Simulation summary

When the (11-20) surface of LiSn3BiTe5 (R3m) (4.4 Å film) is calculated with HSEsol, the calculated smallest direct gap is 1.556 eV.

When ordered Cs₀.₈K₀.₂Au (110) (P4/mmm, No. 123) (11.7 Å film) is calculated with HSE06, the calculated smallest direct gap is 1.222 eV.

We ran HISS on the (010) surface of Ag2GeS2Te (Imm2) (11.9 Å film) and found that its calculated smallest direct gap is 1.490 eV.

We ran HISS+SOC on ordered InP₀.₅Sb₀.₅ (Ima2, No. 46) (remark: doubtful: the gap is so narrow that the bands may be crossed or inverted) and found that its calculated smallest direct gap is 0.141 eV.

We ran r2SCAN on K₂TeBr₄I₂ (C2/m, No. 12) and found that its calculated smallest direct gap is 2.311 eV.

When a 2D sheet of TcCl₃ (C2/m, No. 12) (1 layer) is calculated with HSE06+D3(BJ) (remark: doubtful), the calculated smallest direct gap is 1.155 eV.

When ilmenite-type SnTiO₃ (R3̄, No. 148) is calculated with GW (G0W0 from PBEsol), the calculated smallest direct gap is 3.106 eV.

When Ag₂TlAsS₄ (100) (I222, No. 23) (10.0 Å film) is calculated with LDA (remark: doubtful: this method may have relaxed the cell to another structure than the given one), the calculated smallest direct gap is 1.075 eV.

When MgPb₂Sn₂S₅ (112̄0) (R3m, No. 160) (4.0 Å film) is calculated with HSE06, the calculated smallest direct gap is 2.558 eV.

We ran HISS on a 2D sheet of LiH₂N (C2/c, No. 15) (3 layers) and found that its calculated smallest direct gap is 4.794 eV and its hole mass (harmonic mean over directions) is 1.017 m_e.

We ran HISS on CsBH₄ (001) (F4̄3m, No. 216) (14.4 Å film) and found that its calculated smallest direct gap is 7.252 eV.

When the (010) surface of BaSn2Te3 (P-1) (7.0 Å film) is calculated with GW (G0W0 from r²SCAN), the calculated smallest direct gap is 1.486 eV.

We ran HSE12s+SOC on ordered ZnS₀.₇₅Te₀.₂₅ (112̄0) (R3m, No. 160) (9.8 Å film) and found that its calculated smallest direct gap is 2.438 eV.

We ran SCAN+rVV10 on Ba₆PtS₅ (010) (C2/m, No. 12) (20.1 Å film) and found that its calculated smallest direct gap is 2.014 eV.

We ran HSE06 on RbSbF₃Br (010) (P1̄, No. 2) (20.4 Å film) and found that its calculated smallest direct gap is 4.877 eV.

When YBiO₄ (P2/c, No. 13) is calculated with mTASK, the calculated smallest direct gap is 1.902 eV.

We ran HSEsol on NaICl₂ (112̄0) (P6₃/mmc, No. 194) (10.9 Å film) and found that its calculated smallest direct gap is 2.713 eV.

When the (100) surface of CaMgSb2 (Pmmn) (4.4 Å film) is calculated with HISS, the calculated smallest direct gap is 1.091 eV.

When LiRuO₃ (001) (Pnma, No. 62) (7.5 Å film) is calculated with HSE06 (remark: doubtful), the calculated smallest direct gap is 0.558 eV.

We ran HISS on BaH₂TeO₂F₄ (100) (Pmn2₁, No. 31) (16.4 Å film) and found that its calculated smallest direct gap is 7.126 eV. In experiments on bulk BaH2TeO2F4 (Pmn21), the optical gap is 5.9 eV.

When cubic CaZrF6 (Fm-3m) is calculated with r²SCAN+D3(BJ)+SOC, the calculated smallest direct gap is 7.677 eV.

When HfSiC₂ (Pmc2₁, No. 26) is calculated with OFR2, the calculated smallest direct gap is 0.522 eV.

We ran GW (G0W0 from PBE) on Li₂O (110) (Fm3̄m, No. 225) (4.9 Å film) (remark: doubtful) and found that its calculated smallest direct gap is 5.858 eV.

We ran vdW-DF2 on Si₂CSn (100) (Fmm2, No. 42) (12.8 Å film) and found that its calculated smallest direct gap is 0.793 eV.